First-principles data

Q: What does PBEsol give for MgZnO₂ (R3̄m) (under uniaxial strain of +1% in the [112̄0] direction) (remark: without LO-TO splitting)?
A: The highest Γ-point phonon frequency is 610 cm^-1.

Task: estimate the r2SCAN result for InBAsSb (Pmm2) (external pressure of 4.5 GPa).
Answer: unit-cell parameter a 3.423 Å, b-axis length 4.098 Å, length of lattice vector c 6.113 Å, theoretical density 6.240 g/cm^3, mean nearest-neighbor separation 2.261 Å and smallest first-neighbour distance of indium 2.584 Å

Task: estimate the PBEsol result for LiInSe₂ (I4/mcm) (remark: doubtful: it includes the strain energy of another functional's geometry).
Answer: ΔEf -0.71 eV atom⁻¹

Task: estimate the r2SCAN result for Si₃GeSn₂ (Imm2) ((001) in-plane biaxial strain of -2%).
Answer: volume 24.3 Å3/atom

In the lab, BN (hexagonal (h-BN), P63/mmc) shows a smallest direct gap of 6.45 eV (film, doped, 300 K, photocurrent excitation spectroscopy).
Q: What does HSE06@PBE give for h-BN (P6₃/mmc) (+1.5% biaxial (0001) strain at constant perpendicular cell length)?
A: The theoretical smallest direct gap is 4.704 eV.

Task: estimate the PBEsol result for HfZrGe₂Se₈ (C222) (external pressure of 4 GPa).
Answer: volume 21.7 Å3/atom

Task: estimate the PBEsol result for Pb₃S₂Se (I4/mmm).
Answer: elastic stiffness constant C44 18.33 GPa, ν (Hill average) 0.268, longitudinal wave velocity of the polycrystalline aggregate 3.542 km s⁻¹, speed of sound (shear waves, polycrystal) 1.995 km s⁻¹ and Debye temperature ΘD from the average sound velocity 221.3 K

As measured, MgZn2 (P63/mmc) has a volume of 16.23 Å³/atom (diffraction).
Task: estimate the PBE result for cubic Laves phase MgZn₂.
Answer: volume 16.2 Å3/atom

Q: What does PBEsol give for ScTaO₄ (P2₁) ((100) in-plane biaxial strain of +4.5%)?
A: The unit-cell parameter a is 4.850 Å, the b-axis length is 5.287 Å, the length of lattice vector c is 5.436 Å, the theoretical density is 7.011 g/cm^3, the mean nearest-neighbor separation is 2.025 Å and the smallest first-neighbour distance of tantalum is 1.957 Å.

Task: estimate the PBE result for AlB7N8 (Cm) (+1% biaxial strain in the (001) plane).
Answer: theoretical smallest direct gap 3.934 eV

Q: What does optB86b-vdW give for TiNbN₂ (P4/mmm) ((001) in-plane biaxial strain of -0.8%)?
A: The N(E) within ~0.2 eV of EF is 0.467 states/eV per atom, the ⟨vF⟩ is 7.707 10⁵ m/s, the E_strain is 3.165 meV per atom and the average of the two in-plane principal stresses (tension taken as positive) is -5.848 GPa.

Q: What does PBE give for MnFeAlSb (P2₁) (+3% uniaxial deformation along [001], cell otherwise fixed)?
A: The N(E) within ~0.2 eV of EF is 0.820 states/eV per atom, the spin polarization around the Fermi energy is -43.59 %, the largest on-site spin moment is 2.543 μB, the E_strain is 6.749 meV per atom and the σ (uniaxial, tension positive) is 4.433 GPa.

Task: estimate the PBE result for Cr₃InN₄ (Pm3̄m) (remark: not the ground state).
Answer: softest optical mode frequency at q = 0 (negative if unstable) -206.9 cm^-1

Task: estimate the PBE result for Sr₂TiVO₆ (P4/mmm) ((100) in-plane biaxial strain of +1.6%).
Answer: length of lattice vector c 3.961 Å, theoretical density 5.040 g/cm^3, mean nearest-neighbor separation 2.112 Å, smallest first-neighbour distance of strontium 2.739 Å, d_max from Sr to its first coordination shell 2.810 Å and lattice strain perpendicular to the (100) planes -0.970 %

Measurements on YSb (cubic, Fm-3m) at ambient pressure find a density of 5.97 g/cm³. Measurements on YSb (rock salt, Fm-3m) at ambient pressure find a = 6.163 Å (powder XRD refinement).
Q: What does PBEsol give for rock-salt YSb (Fm3̄m) (external pressure of 1.5 GPa)?
A: The unit-cell parameter a is 6.073 Å, the theoretical density is 6.246 g/cm^3, the mean nearest-neighbor separation is 3.037 Å, the smallest first-neighbour distance of yttrium is 3.037 Å, the d_max from Y to its first coordination shell is 3.037 Å and the relative change in volume ΔV/V0 is -2.175 %.

Task: estimate the PBEsol result for InTlBi2 (P3m1) (at 1.5 GPa).
Answer: relative change in volume ΔV/V0 -4.011 %

Task: estimate the WC result for rock-salt ZrN (Fm-3m) (+2.4% biaxial strain in the (001) plane, other dimensions held).
Answer: N(E) within ~0.2 eV of EF 0.344 states/eV per atom, ⟨vF⟩ 9.852 10⁵ m/s, E_strain 27.72 meV per atom and average of the two in-plane principal stresses (tension taken as positive) 14.05 GPa

Task: estimate the PET-MAD-S 1.6 (machine-learned potential) result for delta-MoN (P63mc) (-3% uniaxial strain along [1-100]) (remark: doubtful: the cells may differ in a second way, such as a distortion that only some of them made, so their differences needn't come from the stated change).
Answer: E_strain -1.169 meV per atom and σ (uniaxial, tension positive) -9.608 GPa

Task: estimate the PBEsol result for Ge₂CO₆ (C2) ((001) in-plane biaxial strain of +1.6%).
Answer: unit-cell parameter a 7.813 Å, b-axis length 5.019 Å, length of lattice vector c 5.210 Å, theoretical density 4.117 g/cm^3, mean nearest-neighbor separation 1.549 Å and smallest first-neighbour distance of carbon 1.397 Å

Task: estimate the LDA result for GeSi9 (R3m) (+1.5% biaxial strain in the (0001) plane).
Answer: lattice strain perpendicular to the (0001) planes -0.646 %

Q: What does PBEsol give for NbMo₃As₄ (Pm) ((001) in-plane biaxial strain of -1%)?
A: The d_max from As to its first coordination shell is 2.926 Å and the lattice strain perpendicular to the (001) planes is 0.992 %.

Q: What does PBE give for TaMo₂Si₆ (C222)?
A: The ΔEf is -0.45 eV atom⁻¹.

Measurements on KCl (Fm-3m) find a density of 2 g/cm³ (sylvite) and a = 6.293 Å (sylvite).
Q: What does r2SCAN give for rock-salt KCl (Fm-3m)?
A: The theoretical density is 1.991 g/cm^3, the mean nearest-neighbor separation is 3.144 Å, the unit-cell parameter a is 6.289 Å and the ⟨dNN⟩ (K site, 6-fold coordination) is 3.144 Å.

Task: estimate the PBE result for LaYAl₂O₆ (R32) (under uniaxial strain of -2% in the [0001] direction).
Answer: E_strain 4.783 meV per atom and σ (uniaxial, tension positive) -6.902 GPa

Task: estimate the GFN1-xTB (tight binding) result for Al₅P₂As₃ (I4̄m2).
Answer: volume 21.5 Å3/atom

Q: What does HSEsol give for Mg₂GeSiO₆ (Cc) (strained +4.5% in shear between [100] and [010])?
A: The theoretical smallest direct gap is 5.525 eV.

Experimentally, Te (P3221) has a band gap of 0.34 eV (at 10 K, by optical absorption, on a single crystal).
Q: What does GW (G0W0@PBE) give for trigonal Te?
A: The theoretical Eg is 0.42 eV.

Q: What does GFN1-xTB (tight binding) give for InGa₅P₃As₃ (Cm)?
A: The volume is 23.4 Å3/atom.

Q: What does PBEsol give for AgCu₇O₄ (P2/m)?
A: The ΔEf is -0.38 eV atom⁻¹.

Task: estimate the LDA result for TaPtSe₄ (C2/m) (external pressure of 1 GPa).
Answer: N(E) within ~0.2 eV of EF 0.565 states/eV per atom

Task: estimate the PET-MAD-S 1.6 (machine-learned potential) result for SnGe₂WO₈ (Cmm2).
Answer: GH 113.2 GPa and Young's modulus (Voigt–Reuss–Hill average) 284.8 GPa

Q: What does PBE give for CaAl₂HfO₆ (P4/mmm) (remark: without LO-TO splitting)?
A: The highest Γ-point phonon frequency is 807 cm^-1.